lithium triniobate (LiNb3O8) (space group #14) / r²SCANh (remark: of the electrons alone, at long wavelengths) / real part of the refractive index 2.21 / double refraction 0.0982
orthorhombic gadolinium orthoferrite / PBE+D3 (remark: of the electrons alone, at long wavelengths) / real part of the refractive index 3.48 / double refraction 0.188
B1 cesium fluoride / BLYP (remark: of the electrons alone, at long wavelengths) / real part of the refractive index 1.49 / double refraction 0.000 [measured: refractive index 1.478 (cubic, at 589 nm, 298 K)]
Ca4GdO(BO3)3 (space group Cm), on the r2SCAN+D4 structure / hybrid DFT (HSE06) (remark: on the structure from r²SCAN+D4, of the electrons alone, at long wavelengths) / real part of the refractive index 1.71 / double refraction 0.0359 [measured: size of the birefringence 0.035 (single crystal, at 532 nm)]
tetragonal spinel lithium zinc niobate, on the r2SCAN+rVV10 structure / DFT (r2SCAN) (remark: of the electrons alone, at long wavelengths) / real part of the refractive index 2.06 / double refraction 0.0423
3C-silicon carbide (space group #216) / B3LYP (remark: of the electrons alone, at long wavelengths) / real part of the refractive index 2.49 / double refraction 0.000 [measured: refractive index 2.7 (3C, 300 K); SiC (6-layer polytype, P63mc): size of the birefringence 0.043 (at 589 nm, Thibault's sodium-light value)]
barite-type strontium sulfate / DFT (PBE) (remark: of the electrons alone, at long wavelengths) / real part of the refractive index 1.66 / double refraction 0.0106 [measured: refractive index 1.6237 (celestite, at 589 nm), size of the birefringence 0.009 (celestine, at 589 nm, gamma minus alpha)]
barium titanium germanate (Ba2TiGe2O8) (space group #35) / hybrid DFT (HSE06) (remark: of the electrons alone, at long wavelengths) / real part of the refractive index 1.76 / double refraction 0.0169